Simulation summary

At the PBE level, AlCuCo (space group I4mm) shows a mean Fermi velocity of 3.947 10⁵ m/s, a shear modulus (Hill average) of 72.89 GPa, a Young's modulus (Hill average) of 189.1 GPa, an elastic constant C11 of 216.2 GPa, an elastic constant C12 of 122.8 GPa and an elastic constant C13 of 135.0 GPa.

According to PBE, the (110) surface of Li4BaN2 (space group I41/amd) (4.1 Å film) has a mean distance to the nearest neighbour of 1.977 Å, a distance between the film's outermost nuclei of 5.143 Å and a shortest distance between two atoms of 1.782 Å.

According to PBE+U, nickel incorporated on the manganese sublattice (NiMn) in MnLi3O2F2 (space group Cmmm) (1 in 4) has a net spin moment of the cell of 3 μB and a largest spin moment on one atom of 3.821 μB.

According to PBEsol, the (010) Al6As2PSb3 surface (space group Cm) (12.5 Å film) has an ionization potential of 4.96 eV.

At the PBEsol level, the (110) IrLaP surface (space group I4_1md) (7.3 Å film) shows a mean distance to the nearest neighbour of 2.524 Å, a distance between the film's outermost nuclei of 5.675 Å and a shortest distance between two atoms of 2.265 Å.

At the rev-vdW-DF2 level, bismuth incorporated on the germanium sublattice (BiGe) in SnGeSTe (space group R3m) (1 in 7) shows a substitution energy of 0.52 eV.

As measured, bulk HfSe2 (P-3m1) has a band gap of 1.1 eV. At the HSE06@PBE level, a sheet of 1T-HfSe2 (space group P-3m1) (4 layers) shows a calculated band gap of 1.13 eV.

In the lab, GeBi2Te4 (R-3m) shows a formation enthalpy of -0.169 eV/atom. According to rev-vdW-DF2, GeBi2Te4 (space group R-3m) has a formation energy of -0.19 eV per atom.

At the LDA level, Si3C (space group Fmm2) shows a density of 2.651 g/cm³, a mean distance to the nearest neighbour of 1.912 Å, a lattice constant a of 3.245 Å, a lattice constant b of 8.907 Å, a lattice constant c of 8.344 Å and a mean distance from Si to its 4 nearest neighbours of 2.185 Å.

Experimentally, GaP (F-43m) has an electron affinity of 3.75 eV. At the HSE06@PBE level, the (10-10) wurtzite GaP surface (6.7 Å film) shows an electron affinity of 3.48 eV.

According to MEAM (force field), the (10-11) hcp Y surface (13.6 Å film) has a surface energy of 1.73 J/m².

At the PBEsol+D3 level, the (001) CuSr2O4 surface (space group I4/mmm) (18.3 Å film) (remark: doubtful: it includes the strain energy of another functional's geometry) shows a surface energy of 0.80 J/m².

At the PBE+D3(BJ) level, the (11-20) K2ClBr surface (space group R-3m) (6.8 Å film) shows an electron affinity of 1.64 eV.

When Na2S (Fm-3m) is measured, the volume is 23.39 Å³/atom (diffraction). According to PBEsol, anticotunnite Na2S has a volume of 20.9 Å³ per atom.

At the PET-OMat-S (machine-learned potential) level, Co substituting for Ru in Ru (space group Fm-3m) (1 in 27) shows a substitution energy of 0.33 eV.

At the PBE level, the (110) ScYN2 surface (space group P4/mmm) (14.2 Å film) shows an electron affinity of 3.13 eV.